Calculated properties

- VNbO4 (Pmma), +3% uniaxial strain along [010], other dimensions held: MACE-MPA-0 (machine-learned potential) energy relative to the unstrained cell 9.217 meV/atom, uniaxial stress, positive in tension 5.110 GPa
- A-type europium(III) oxide (P-3m1), using the Pr2O3 cell parameters: PBEsol density of states within about 0.2 eV of the Fermi level 1.680 states/eV per atom, spin polarisation near the Fermi level 100 %, largest spin moment on one atom 6.058 μB
- karrooite (MgTi2O5) (Cmcm): PBEsol volume 11 Å³ per atom [experimental value: volume = 11.37 Å³/atom (diffraction)]
- YBO3 (R-3c): SevenNet-0 (machine-learned potential) volume 9 Å³ per atom [experimental value: YBO3 (Cmcm): volume = 10.89 Å³/atom (diffraction)]
- In2CaLi (F-43m): LDA (remark: doubtful: it includes the strain energy of another functional's geometry) energy of formation -0.4 eV per atom
- WBaO3 (Pm-3m): MS2 density of states within about 0.2 eV of the Fermi level 0.336 states/eV per atom
- Si3As4 (P31c), -3.6% (0001) biaxial strain: HSE03 (remark: doubtful: the step to a band edge, which was taken from another method's bands, may not hold here) calculated band gap 0.5 eV
- L10 CoPt (P4/mmm), spins alternating (001) planes: PBEsol (remark: doubtful: it includes the strain energy of another functional's geometry) energy relative to the ferromagnetic start 29.19 meV per Co atom
- AlGa3N4 (Pm): HSE06@PBE calculated smallest direct gap 3.727 eV [experimental value: AlGa3N4 (alloy, P63mc): band gap = 3.95 eV (film, 106 nm, 300 K, spectroscopic ellipsometry)]
- Ni6CoMn (Pmm2): r2SCAN (remark: doubtful: it includes the strain energy of another functional's geometry) energy of formation -0.1 eV per atom
- TiNb2Mo5 (Cm), -2.4% biaxial strain in the (001) plane, other dimensions held: LDA calculated band gap 0.0 eV
- VNb2TaO10 (P-4): PBEsol lattice constant a 6.860 Å, lattice constant c 4.048 Å, density 5.035 g/cm³, mean distance to the nearest neighbour 1.783 Å
- Ir2LaSi2 (P4/nmm), -1% uniaxial strain parallel to [001]: PBE volume 18 Å³ per atom [experimental value: unstrained Ir2LaSi2 (I4/mmm): volume = 17.18 Å³/atom (diffraction)]
- Ni2PdIrSi2Ge2 (Pm): r2SCAN density of states within about 0.2 eV of the Fermi level 0.290 states/eV per atom
- ZrHfN2 (C2): rev-vdW-DF2 density of states within about 0.4 eV of the Fermi level 0.302 states/eV per atom
- NiPtCo6 (P-6m2), +0.8% uniaxial strain parallel to [0001]: EAM (force field) volume 11 Å³ per atom
- NbTaLi2O6 (R3), -0.8% uniaxial strain parallel to [0001]: PBE hole mass (harmonic mean over directions) 1.998 m_e, energy relative to the unstrained cell 0.503 meV/atom, uniaxial stress, positive in tension -1.613 GPa
- AlGaAsSb (P3m1), under 1.5 GPa: PBEsol+D3(BJ) calculated smallest direct gap 0.425 eV
- Cd4HfSnO8 (P2/m), -1% biaxial strain in the (010) plane: PBE lattice constant a 5.554 Å, lattice constant b 3.261 Å, lattice constant c 10.19 Å, density 7.871 g/cm³, mean distance to the nearest neighbour 2.144 Å, shortest distance from Cd to its first shell of neighbours 2.246 Å
- Ag2CuAl (P3m1), at 2.5 GPa: PBEsol volume 15 Å³ per atom
- Zn2Cu3S5 (I4/mmm): SevenNet-l3i5 (machine-learned potential) (remark: without LO-TO splitting) top optical phonon 225 cm⁻¹
- SiSn (Imm2): PBE (remark: doubtful) density of states within about 0.2 eV of the Fermi level 0.065 states/eV per atom
- K2Sb2TiS6 (P-3): PBEsol energy of formation -0.9 eV per atom
- Zn2Hg2S3Se (P3m1): MACE-MPA-0 (machine-learned potential) energy of formation -0.4 eV per atom